Calculated properties

## face-centered cubic Re
rev-vdW-DF2 results
DOS within ~0.2 eV of E_F: 0.859 states/eV per atom
Fermi velocity averaged over the Fermi surface: 7.354 10⁵ m/s
G_VRH: 191.2 GPa
polycrystalline Young's modulus (Hill): 491.0 GPa
second-order elastic constant C11: 574.7 GPa
second-order elastic constant C12: 280.7 GPa
measured: Re (P63/mmc): Young's modulus 463 GPa; Re (hcp (A3), P63/mmc): shear modulus 180.44 GPa

## antifluorite Mg2Sn in Fm-3m, cubic
PW91+SOC results
DOS within ~0.2 eV of E_F: 0.091 states/eV per atom

## tetragonal AgAl4 in I4/m, tetragonal
DFT (LDA) results
DOS within ~0.2 eV of E_F: 0.343 states/eV per atom

## antiperovskite Sc3InC
DFT (PBE) results
remark: doubtful
DOS within ~0.2 eV of E_F: 0.147 states/eV per atom

## tetragonal TiHfCN in P4/mmm, tetragonal
WC results
DOS within ~0.2 eV of E_F: 0.285 states/eV per atom
Fermi velocity averaged over the Fermi surface: 6.860 10⁵ m/s

## trigonal SrSi2 in P-3m1, trigonal
WC results
DOS within ~0.2 eV of E_F: 0.219 states/eV per atom
Fermi velocity averaged over the Fermi surface: 6.275 10⁵ m/s
G_VRH: 34.94 GPa
polycrystalline Young's modulus (Hill): 87.20 GPa
second-order elastic constant C11: 128.6 GPa
second-order elastic constant C12: 47.12 GPa

## hexagonal MoB in P-6m2, hexagonal, at the lattice parameters of MoC
revPBE results
DOS within ~0.2 eV of E_F: 0.786 states/eV per atom
Fermi velocity averaged over the Fermi surface: 4.826 10⁵ m/s

## VRuSi in F-43m
DFT (r2SCAN) results
DOS within ~0.2 eV of E_F: 1.498 states/eV per atom
Fermi velocity averaged over the Fermi surface: 2.391 10⁵ m/s

## hexagonal CdCuSi in P63/mmc, hexagonal
DFT (LDA) results
DOS within ~0.2 eV of E_F: 0.390 states/eV per atom

## orthorhombic WGeSi in Fdd2, orthorhombic
DFT (PBEsol) results
DOS within ~0.2 eV of E_F: 0.378 states/eV per atom
G_VRH: 102.2 GPa
polycrystalline Young's modulus (Hill): 263.5 GPa
intraband plasma frequency ω_p (isotropic average): 3.477 eV
(ρλ)_avg over directions: 18.60 10⁻¹⁶ Ω m²
ν (Hill average): 0.290

## hexagonal SrAg5 in P6/mmm, hexagonal
DFT (PBE) results
DOS within ~0.2 eV of E_F: 0.414 states/eV per atom

## fcc Cu, (001) biaxial strain, ε_∥ = +1.6%, ε_⊥ = 0
DFT (PBEsol) results
DOS within ~0.2 eV of E_F: 0.304 states/eV per atom
Fermi velocity averaged over the Fermi surface: 10.78 10⁵ m/s
intraband plasma frequency ω_p (isotropic average): 8.964 eV
intraband plasma frequency ω_p (E ∥ ab): 8.972 eV
unscreened plasma frequency along c: 8.948 eV
(ρλ)_avg over directions: 6.657 10⁻¹⁶ Ω m²
measured: unstrained Cu (Fm-3m): plasma energy 8.8 eV (Drude fit to optical data), plasma energy 9.3 eV (optical constants), plasma energy 8.4 eV (300 K, infrared Drude fit)

## B2 AuZn in Pm-3m, cubic
DFT (r2SCAN) results
DOS within ~0.2 eV of E_F: 0.228 states/eV per atom
Fermi velocity averaged over the Fermi surface: 15.26 10⁵ m/s
intraband plasma frequency ω_p (isotropic average): 9.642 eV
(ρλ)_avg over directions: 8.305 10⁻¹⁶ Ω m²

## TiAl3-type NbGa3
DFT (LDA) results
DOS within ~0.2 eV of E_F: 0.157 states/eV per atom
Fermi velocity averaged over the Fermi surface: 3.596 10⁵ m/s

## Sc3AlN in Pm-3m
DFT (LDA) results
DOS within ~0.2 eV of E_F: 0.439 states/eV per atom

## hexagonal TiB2
RPBE results
DOS within ~0.2 eV of E_F: 0.135 states/eV per atom
intraband plasma frequency ω_p (isotropic average): 3.600 eV
intraband plasma frequency ω_p (E ∥ ab): 3.713 eV
unscreened plasma frequency along c: 3.364 eV
(ρλ)_avg over directions: 22.40 10⁻¹⁶ Ω m²
basal-plane ρλ: 20.44 10⁻¹⁶ Ω m²

## cubic LaH2, +2% biaxial strain parallel to (001)
DFT (PBE) results
DOS within ~0.2 eV of E_F: 0.319 states/eV per atom
Fermi velocity averaged over the Fermi surface: 5.120 10⁵ m/s
energy difference ΔE with respect to the unstrained lattice: 3.127 meV per atom
average in-plane stress (σ_xx + σ_yy)/2 (tensile > 0): 1.604 GPa

## ThCr2Si2-type Co2ScSi2
DFT (PBEsol) results
DOS within ~0.2 eV of E_F: 0.512 states/eV per atom
G_VRH: 96.60 GPa
polycrystalline Young's modulus (Hill): 243.9 GPa
second-order elastic constant C11: 270.0 GPa
second-order elastic constant C12: 125.1 GPa
second-order elastic constant C13: 113.0 GPa

## trigonal MoTaC2 in P-3m1, trigonal, at the lattice parameters of MoVC2
DFT (LDA) results
DOS within ~0.2 eV of E_F: 0.509 states/eV per atom
Fermi velocity averaged over the Fermi surface: 4.273 10⁵ m/s

## trigonal AlWCO in P3m1, trigonal
DFT (PBE) results
DOS within ~0.2 eV of E_F: 0.442 states/eV per atom
Fermi velocity averaged over the Fermi surface: 3.107 10⁵ m/s

## NbWRhAl in P4mm
DFT (r2SCAN) results
DOS within ~0.2 eV of E_F: 0.726 states/eV per atom
Fermi velocity averaged over the Fermi surface: 3.102 10⁵ m/s
intraband plasma frequency ω_p (isotropic average): 4.162 eV
intraband plasma frequency ω_p (E ∥ ab): 4.643 eV
unscreened plasma frequency along c: 2.976 eV
(ρλ)_avg over directions: 11.15 10⁻¹⁶ Ω m²

## HfWCN in P3m1, on the lattice of NbWCN
DFT (PBEsol) results
DOS within ~0.2 eV of E_F: 0.337 states/eV per atom
Fermi velocity averaged over the Fermi surface: 3.830 10⁵ m/s
intraband plasma frequency ω_p (isotropic average): 3.733 eV
intraband plasma frequency ω_p (E ∥ ab): 4.478 eV
(ρλ)_avg over directions: 15.41 10⁻¹⁶ Ω m²
basal-plane ρλ: 10.74 10⁻¹⁶ Ω m²

## rhombohedral Ti2CN in R-3m, rhombohedral, at the lattice parameters of Hf2CN
DFT (PBEsol) results
DOS within ~0.2 eV of E_F: 0.426 states/eV per atom
Fermi velocity averaged over the Fermi surface: 4.882 10⁵ m/s
intraband plasma frequency ω_p (isotropic average): 5.288 eV
intraband plasma frequency ω_p (E ∥ ab): 5.404 eV
unscreened plasma frequency along c: 5.049 eV
(ρλ)_avg over directions: 9.595 10⁻¹⁶ Ω m²

## rhombohedral Mg2Ni3N in R-3m, rhombohedral
DFT (r2SCAN) results
DOS within ~0.2 eV of E_F: 0.504 states/eV per atom
G_VRH: 53.45 GPa
polycrystalline Young's modulus (Hill): 142.5 GPa
second-order elastic constant C11: 240.5 GPa
second-order elastic constant C12: 108.2 GPa
second-order elastic constant C13: 85.30 GPa

## rhombohedral MoB2, +1% biaxial strain parallel to (0001)
DFT (PBE) results
DOS within ~0.2 eV of E_F: 0.310 states/eV per atom

## breithauptite (NiSb) in P63/mmc
DFT (r2SCAN) results
DOS within ~0.2 eV of E_F: 0.456 states/eV per atom
intraband plasma frequency ω_p (isotropic average): 6.391 eV
intraband plasma frequency ω_p (E ∥ ab): 6.524 eV
unscreened plasma frequency along c: 6.116 eV
(ρλ)_avg over directions: 10.28 10⁻¹⁶ Ω m²
basal-plane ρλ: 10.14 10⁻¹⁶ Ω m²

## cubic LiPd7 in Fm-3m, cubic
PBE+SOC results
DOS within ~0.2 eV of E_F: 1.445 states/eV per atom

## rhombohedral SnB3 in R-3m, rhombohedral
DFT (r2SCAN) results
DOS within ~0.2 eV of E_F: 0.225 states/eV per atom

## hcp Pb in P63/mmc, hexagonal
DFT (PBEsol) results
DOS within ~0.2 eV of E_F: 0.547 states/eV per atom
G_VRH: 11.12 GPa
polycrystalline Young's modulus (Hill): 30.89 GPa
ν (Hill average): 0.389
polycrystalline longitudinal elastic wave velocity v_l: 2.309 km/s
v_t (polycrystal): 0.984 km/s
measured: Pb (Fm-3m): shear modulus 5.59 GPa (293 K, typical value), Young's modulus 15.69 GPa (298 K), Poisson's ratio 0.44 (cast), longitudinal speed of sound 2160 m/s (293 K), transverse speed of sound 690 m/s (polycrystal, 293 K, isotropic, unbounded solid)

## hexagonal VSe in P63/mmc, hexagonal
DFT (r2SCAN) results
remark: not the ground state
DOS within ~0.2 eV of E_F: 0.090 states/eV per atom
DOS spin polarization near E_F: 30.98 %
largest local magnetic moment (spin contribution): 2.581 Bohr magnetons

## CaCuSb in P63/mmc
DFT (LDA) results
remark: doubtful
DOS within ~0.2 eV of E_F: 0.060 states/eV per atom

## CsCl-type TiRu
DFT (PBEsol) results
DOS within ~0.2 eV of E_F: 0.253 states/eV per atom
Fermi velocity averaged over the Fermi surface: 7.357 10⁵ m/s
G_VRH: 116.3 GPa
polycrystalline Young's modulus (Hill): 299.2 GPa
second-order elastic constant C11: 449.8 GPa
second-order elastic constant C12: 126.2 GPa